Compound; Symmetry; measured; Functional; Result
Fe4Ru3Ga; R-3m; -; r²SCAN; magnetic moment 1.67 Bohr magnetons per atom
MgHfMn2; P1; -; r²SCAN; "crystal density 7.36 g/cc; energy relative to the most stable decomposition products 54 meV per atom; atomisation energy per atom 3.72 eV atom⁻¹; density of states at the Fermi level 0.66 per eV per atom"
ScAlTiO5; Cc; -; r²SCAN; "crystal density 4.02 g/cc; energy relative to the most stable decomposition products 41 meV per atom; atomisation energy per atom 6.76 eV atom⁻¹"
CaPdO2; C2/m; -; a learned potential, on a structure that the potential relaxed and DFT didn't; "volume after relaxation with a machine-learning interatomic potential instead of DFT 12.92 Å3/atom; MLIP formation energy (MLIP-relaxed structure, no DFT relaxation) -1.915 eV atom⁻¹; ML-potential decomposition energy (negative if stable, structure relaxed by the potential and not by DFT) 86 meV per atom"
orthorhombic LaInO3; Pnma; -; G0W0 from r2SCAN, before the exciton; one-shot GW bandgap before subtracting the exciton binding energy 4.73 eV
SrCoO2F; P21; -; r2SCAN+U; formation enthalpy -2.42 eV atom⁻¹
PdRuMoO6; P1; -; r²SCAN; average volume per atom 11.5 Å3/atom
S6O18; R-3; S6O18 (Pna21): volume = 14.34 Å³/atom (diffraction); r2SCAN+D4; average volume per atom 14.5 Å3/atom